Computed values

At the rev-vdW-DF2 level, Mo1 Se2 Ta1 Te2 (P$\bar{6}$m2, hexagonal) (biaxial ε$_{∥}$ = +3.6%, (0001) plane) shows an a-axis length of 3.587 Å, a cell parameter along the c axis of 13.30 Å, a mass density of 7.732 g/cm^3, a ⟨d$_{NN}$⟩ of 2.700 Å, a shortest Ta–neighbor distance in the first coordination shell of 2.790 Å and a first-shell Ta bond distance (max.) of 2.790 Å. At the DFT (PBEsol) level, TiZrGe (Cmcm) (-1.2% biaxial strain in the (001) plane) shows an a-axis length of 3.781 Å, a b lattice parameter of 9.906 Å, a cell parameter along the c axis of 5.636 Å, a mass density of 6.661 g/cm^3, a ⟨d$_{NN}$⟩ of 2.635 Å and a shortest Ti–neighbor distance in the first coordination shell of 2.595 Å. At the PBE+D3(BJ) level, S2 Se2 Ti1 Zr1 (P3m1, trigonal) (biaxial ε$_{∥}$ = -1%, (0001) plane) shows an a-axis length of 3.527 Å, a cell parameter along the c axis of 11.60 Å, a mass density of 4.799 g/cm^3, a ⟨d$_{NN}$⟩ of 2.520 Å, a shortest Zr–neighbor distance in the first coordination shell of 2.520 Å and a first-shell Zr bond distance (max.) of 2.661 Å. At the DFT (PBEsol) level, Pt1 S1 Te1 (Cm, monoclinic) (uniaxial strain ε = +1.5% along [010]) shows an a-axis length of 10.31 Å, a b lattice parameter of 7.695 Å, a cell parameter along the c axis of 8.242 Å, a mass density of 9.085 g/cm^3, a ⟨d$_{NN}$⟩ of 2.493 Å and a shortest Te–neighbor distance in the first coordination shell of 2.629 Å. According to DFT (PBEsol), CuGaOTe (P3m1) (at 3 GPa) has an a-axis length of 3.515 Å, a cell parameter along the c axis of 6.522 Å, a mass density of 6.587 g/cm^3, a ⟨d$_{NN}$⟩ of 2.139 Å, a shortest Te–neighbor distance in the first coordination shell of 2.506 Å and a first-shell Te bond distance (max.) of 2.759 Å. Experimentally, Ag1 Cs2 S4 Ta1 (Fddd) has a = 5.976, b = 14.098, c = 24.61 Å (diffraction, on the paper's own axes). At the DFT (PBEsol) level, Ag1 Cs2 S4 Ta1 (Fddd, orthorhombic) (uniaxial strain ε = +3% along [100]) shows an a-axis length of 6.054 Å, a b lattice parameter of 13.91 Å, a cell parameter along the c axis of 24.33 Å, a mass density of 4.427 g/cm^3, a ⟨d$_{NN}$⟩ of 2.640 Å and a shortest S–neighbor distance in the first coordination shell of 2.288 Å. At the DFT (PBE) level, Cd1 S5 Se1 Zn5 (P3m1, trigonal) (biaxial ε$_{∥}$ = +2%, (11$\bar{2}$0) plane) shows an a-axis length of 3.974 Å, a cell parameter along the c axis of 19.78 Å, a mass density of 4.241 g/cm^3, a ⟨d$_{NN}$⟩ of 2.403 Å, a shortest Se–neighbor distance in the first coordination shell of 2.457 Å and a first-shell Se bond distance (max.) of 2.508 Å. At the DFT (PBE) level, C2 Si1 Sn1 (P3m1, trigonal) shows an a-axis length of 3.348 Å, a cell parameter along the c axis of 11.02 Å, a mass density of 5.302 g/cm^3 and a ⟨d$_{NN}$⟩ of 1.985 Å. According to DFT (PBE), Cd3 Mg1 S4 (Amm2, orthorhombic) has an a-axis length of 4.157 Å, a b lattice parameter of 8.305 Å, a cell parameter along the c axis of 11.73 Å, a mass density of 4.018 g/cm^3 and a ⟨d$_{NN}$⟩ of 2.517 Å. According to DFT (PBEsol), Al1 As3 In2 (Cc, monoclinic) has an a-axis length of 7.277 Å, a b lattice parameter of 12.62 Å, a cell parameter along the c axis of 7.277 Å, a mass density of 5.072 g/cm^3, a ⟨d$_{NN}$⟩ of 2.517 Å and a lattice angle β of the conventional cell of 109.4 deg. At the DFT (PBE) level, H2YGaO4 (Pm) (-1% biaxial strain in the (001) plane) shows an a-axis length of 4.637 Å, a b lattice parameter of 3.252 Å, a cell parameter along the c axis of 5.233 Å, a mass density of 4.729 g/cm^3, a ⟨d$_{NN}$⟩ of 1.433 Å and a shortest H–neighbor distance in the first coordination shell of 1.017 Å. At the DFT (PBEsol) level, Ni1 Pt1 (P$\bar{6}$m2, hexagonal) (uniaxial strain ε = +1.2% along [0001]) shows an a-axis length of 2.673 Å, a cell parameter along the c axis of 4.235 Å, a mass density of 16.08 g/cm^3, a ⟨d$_{NN}$⟩ of 2.620 Å, a shortest Pt–neighbor distance in the first coordination shell of 2.620 Å and a first-shell Pt bond distance (max.) of 2.673 Å. At the DFT (PBE) level, ScAlSi2O7 (C2) shows an a-axis length of 6.345 Å, a b lattice parameter of 8.227 Å, a cell parameter along the c axis of 4.634 Å, a mass density of 3.373 g/cm^3, a ⟨d$_{NN}$⟩ of 1.706 Å and a lattice angle β of the conventional cell of 102.2 deg. At the DFT (r2SCAN) level, Hf3 O12 Sr4 Zr1 (Pmmm, orthorhombic) (under 2 GPa pressure) shows an a-axis length of 4.101 Å, a b lattice parameter of 5.801 Å, a cell parameter along the c axis of 11.60 Å, a mass density of 7.033 g/cm^3, a ⟨d$_{NN}$⟩ of 2.214 Å and a mean bond length between the Hf site and its 6 nearest neighbours of 2.047 Å. According to DFT (r2SCAN), Ge1 Si1 (Cm, monoclinic) has an a-axis length of 20.38 Å, a b lattice parameter of 3.923 Å, a cell parameter along the c axis of 5.544 Å, a mass density of 3.921 g/cm^3, a ⟨d$_{NN}$⟩ of 2.386 Å and a lattice angle β of the conventional cell of 105.8 deg. According to DFT (PBEsol), Co1 Sc1 Te1 (F$\bar{4}$3m, cubic) has an a-axis length of 5.976 Å, a mass density of 7.205 g/cm^3 and a ⟨d$_{NN}$⟩ of 2.588 Å. According to DFT (PBE), C3 Fe15 Ga2 Tm2 (R$\bar{3}$m, rhombohedral) has an a-axis length of 8.616 Å and a cell parameter along the c axis of 12.56 Å. At the PBE+D3(BJ) level, Ag3 Au1 I4 (P3m1, trigonal) (biaxial ε$_{∥}$ = -1.5%, (0001) plane) shows an a-axis length of 4.334 Å, a cell parameter along the c axis of 14.79 Å, a mass density of 7.093 g/cm^3, a ⟨d$_{NN}$⟩ of 2.864 Å, a shortest Ag–neighbor distance in the first coordination shell of 2.858 Å and a first-shell Ag bond distance (max.) of 2.925 Å. According to DFT-LDA, Pt3S2Se4 (Cm) has an a-axis length of 11.32 Å, a b lattice parameter of 3.679 Å, a cell parameter along the c axis of 7.901 Å, a mass density of 9.745 g/cm^3, a ⟨d$_{NN}$⟩ of 2.437 Å and a lattice angle β of the conventional cell of 92.09 deg. According to DFT (PBE), HfZrTi2O8 (P2/m) has an a-axis length of 6.019 Å, a b lattice parameter of 3.539 Å, a cell parameter along the c axis of 6.131 Å, a mass density of 6.670 g/cm^3, a ⟨d$_{NN}$⟩ of 2.111 Å and a lattice angle β of the conventional cell of 109.8 deg. At the DFT-LDA level, K2 Nb1 S6 Ta1 (P4/mmm, tetragonal) shows an a-axis length of 4.775 Å, a cell parameter along the c axis of 9.552 Å, a mass density of 4.150 g/cm^3 and a ⟨d$_{NN}$⟩ of 2.584 Å. At the PBE+D3(BJ) level, As3 I3 Sc1 V1 (Pm, monoclinic) shows an a-axis length of 5.606 Å, a b lattice parameter of 3.732 Å, a cell parameter along the c axis of 10.93 Å, a mass density of 5.254 g/cm^3, a ⟨d$_{NN}$⟩ of 2.630 Å and a lattice angle β of the conventional cell of 104.2 deg. According to rev-vdW-DF2, Mo1 Se1 Te1 (P6$_{3}$mc, hexagonal) (biaxial ε$_{∥}$ = +0.5%, (0001) plane) has an a-axis length of 3.442 Å, a cell parameter along the c axis of 13.51 Å, a mass density of 7.253 g/cm^3, a ⟨d$_{NN}$⟩ of 2.615 Å, a shortest Se–neighbor distance in the first coordination shell of 2.556 Å and a first-shell Se bond distance (max.) of 2.556 Å. At the DFT (PBE) level, Hf2 N3 Ti1 (C2/m, monoclinic) (Immm-ordered) shows an a-axis length of 5.459 Å, a b lattice parameter of 9.454 Å, a cell parameter along the c axis of 3.158 Å, a mass density of 11.16 g/cm^3 and a ⟨d$_{NN}$⟩ of 2.219 Å. According to DFT (PBE), Cu1 In1 O2 (P4mm, tetragonal) has an a-axis length of 4.012 Å, a cell parameter along the c axis of 3.319 Å, a mass density of 6.539 g/cm^3 and a ⟨d$_{NN}$⟩ of 2.077 Å. When unstrained ZnS (cubic, F-43m) is measured, a = 5.41 Å (300 K). When unstrained ZnS (β, F-43m) is measured, the density is 4.09 g/cm³ (300 K). At the DFT (PBEsol) level, zinc-blende ZnS (F-43m) (-0.75% uniaxial strain along [111]) shows an a-axis length of 5.352 Å, a mass density of 4.222 g/cm^3, a ⟨d$_{NN}$⟩ of 2.314 Å, a shortest Zn–neighbor distance in the first coordination shell of 2.314 Å, a first-shell Zn bond distance (max.) of 2.319 Å and an average Poisson strain of 0.185 %. In the lab, Ca1 In1 (Pm-3m) shows a = 3.856 Å (CsCl type). According to DFT (r2SCAN), Ca1 In1 (Pm$\bar{3}$m, cubic) has an a-axis length of 3.847 Å, a mass density of 4.517 g/cm^3, a ⟨d$_{NN}$⟩ of 3.332 Å, a shortest In–neighbor distance in the first coordination shell of 3.332 Å and a first-shell In bond distance (max.) of 3.332 Å. According to DFT (r2SCAN), Ag2 Au1 In2 (Aea2, orthorhombic) (under 8 GPa pressure) has an a-axis length of 7.334 Å, a b lattice parameter of 5.662 Å, a cell parameter along the c axis of 9.420 Å, a mass density of 10.91 g/cm^3, a ⟨d$_{NN}$⟩ of 2.705 Å and a shortest Ag–neighbor distance in the first coordination shell of 2.694 Å. According to DFT (PBEsol), Al1 Cu1 Mn1 Sn1 (P4mm, tetragonal) has an a-axis length of 3.094 Å, a cell parameter along the c axis of 6.264 Å, a mass density of 7.316 g/cm^3, a ⟨d$_{NN}$⟩ of 2.623 Å, a shortest Al–neighbor distance in the first coordination shell of 2.561 Å and a first-shell Al bond distance (max.) of 2.583 Å. At the PBE+U level, RbKFe2F8 (Pmmn) shows an a-axis length of 7.765 Å, a b lattice parameter of 7.767 Å and a cell parameter along the c axis of 6.201 Å. According to PBE+D3(BJ), S3 Se1 Ti1 W1 (P3m1, trigonal) (biaxial ε$_{∥}$ = +0.75%, (0001) plane) has an a-axis length of 3.280 Å, a cell parameter along the c axis of 11.98 Å, a mass density of 6.054 g/cm^3, a ⟨d$_{NN}$⟩ of 2.441 Å, a shortest Ti–neighbor distance in the first coordination shell of 2.418 Å and a first-shell Ti bond distance (max.) of 2.424 Å. According to rVV10, Ge2 Sc2 Te5 (P$\bar{3}$m1, trigonal) has an a-axis length of 4.234 Å, a cell parameter along the c axis of 17.25 Å, a mass density of 5.413 g/cm^3 and a ⟨d$_{NN}$⟩ of 2.957 Å.